Simulation summary

HISS run on cubic barium silicide finished: volume = 25.1 Å³/atom; vs measured: BaSi2 (P-3m1): volume 25.20 Å³/atom (diffraction)
DFT-r2SCAN run on TiRuO3 (R-3) finished: volume = 10.4 Å³/atom
SevenNet-l3i5 (machine-learned potential) run on YScZr intermetallic (P3m1, No. 156) finished: lowest optical phonon at the zone centre (negative if imaginary) = 56.12 cm⁻¹
DFT-PBEsol run on ordered Sn₀.₂₅Ge₀.₃₇₅Si₀.₃₇₅ (R3m, No. 160) finished: energy of formation = 0.10 eV/atom
vdW-DF-cx run on TaNi₅ intermetallic (Cmmm, No. 65), at the lattice parameters of VNi₅ finished: density of states within about 0.2 eV of the Fermi level = 0.729 states/eV per atom
DFT (LDA) run on KScTe2 (P63/mmc) finished: elastic Debye temperature = 228.0 K
CHGNet 0.3.0 (machine-learned potential) run on ZnPd₂Cu intermetallic (Fm-3m, No. 225), -0.8% (110) biaxial strain finished: lowest optical phonon at the zone centre (negative if imaginary) = 101.7 cm⁻¹
optB88-vdW run on indium zirconium fluoride In₂ZrF₆ (P-3m1, No. 164), -2.4% (0001) biaxial strain (remark: without LO-TO splitting) finished: top optical phonon = 560 cm-1
M08-SO run on ordered CuIn₀.₅Ga₀.₅Se₀.₅Te₁.₅ (P1, No. 1), at 6 GPa finished: calculated smallest direct gap = 3.076 eV
DFT-PBEsol run on As1 Ga7 P6 (R3m, No. 160) finished: bulk modulus = 82 GPa
r2SCAN0+SOC run on cadmium mercury beryllium sulfide Cd₂HgBeS₄ (Pmm2, No. 25) finished: volume = 21.9 Å³/atom
PET-OMAD-S (machine-learned potential) run on B1 N3 Sn4 (Pm-3m, No. 221) finished: bulk modulus = 163 GPa